Task: estimate the PBEsol result for GaAlNAs [#156] (lattice parameters set to GaAlNP values).
Answer: mean distance to the nearest neighbour 2.022 Å and mean distance from the As site to its 4 nearest neighbours 2.325 Å

Q: What does PBE give for Ga$_{3}$AlN$_{4}$ [#8] ((001) biaxial strain, ε = +2%)?
A: The energy relative to the unstrained cell is 9.386 meV/atom and the mean in-plane stress, positive in tension is 6.486 GPa.

Task: estimate the PBEsol result for Sr2BiTaO6 [Amm2] (+3% shear strain between [001] and [100]).
Answer: energy relative to the unstrained cell 0.344 meV/atom and shear stress 0.239 GPa

Q: What does revPBE give for Pt2AuAg [P2/m]?
A: The calculated band gap is 0.00 eV.

Q: What does rev-vdW-DF2 give for SnZr2CGe2 [P3m1]?
A: The energy of formation is 0.16 eV/atom.

Q: What does LDA give for NiCu [Cmmm] (at 12 GPa) (remark: doubtful)?
A: The density of states within about 0.2 eV of the Fermi level is 0.819 states/eV per atom.

Q: What does PBEsol give for Zn$_{3}$Mn [#221] (lattice parameters set to Ni$_{3}$Mn values)?
A: The density of states within about 0.2 eV of the Fermi level is 0.339 states/eV per atom, the mean Fermi velocity is 4.437 10⁵ m/s, the spin polarisation near the Fermi level is 2.80 %, the shear modulus (Hill average) is 121.3 GPa, the Young's modulus (Hill average) is 317.9 GPa and the elastic constant C11 is 381.1 GPa.

Q: What does HSE06 give for a sheet of InGaS2 (remark: doubtful)?
A: The ionization energy is 7.01 eV.

Q: What does r2SCAN give for rhombohedral Sb ([11-20] axis strained uniaxially by +0.5%)?
A: The energy relative to the unstrained cell is 0.159 meV/atom and the uniaxial stress, positive in tension is 0.301 GPa.

Task: estimate the PBE+D3(BJ) result for BiSbSTe$_{2}$ [#160].
Answer: energy of formation -0.23 eV/atom

Experiment gives RbLaTa2O7 (P4/mmm) an optical gap of 3.88 eV (roughly, at an unstated temperature, from a Tauc plot, on a powder).
Q: What does r2SCAN give for Dion–Jacobson RbLaTa$_{2}$O$_{7}$ ((110) biaxial strain, ε = +2%)?
A: The calculated band gap is 2.73 eV.

Q: What does PBE+D3(BJ) give for Mo$_{2}$SeTe$_{3}$ [#156]?
A: The bulk modulus is 50 GPa.

Q: What does r2SCAN+rVV10 give for GaB$_{3}$N$_{3}$Sb [#8]?
A: The calculated smallest direct gap is 0.416 eV.

Task: estimate the PBE result for K$_{2}$AgCoF$_{6}$ [#225] ((001) biaxial strain, ε = -0.5%) (remark: doubtful: the cells may differ in a second way, such as a distortion that only some of them made, so their differences needn't come from the stated change).
Answer: net moment 0.29 μB/atom

Q: What does PET-OMAD-S (machine-learned potential) give for VWTaC$_{3}$ [#156]?
A: The elastic constant C44 is 199.4 GPa, the Poisson's ratio (Hill average) is 0.291, the longitudinal speed of sound in a polycrystal is 6.466 km/s, the transverse speed of sound in a polycrystal is 3.510 km/s and the elastic Debye temperature is 541.0 K.

Q: What does GW (G0W0 from PBE) give for Al$_{3}$P$_{2}$As [#44] ((001) biaxial strain, ε = +2.4%)?
A: The calculated smallest direct gap is 2.358 eV.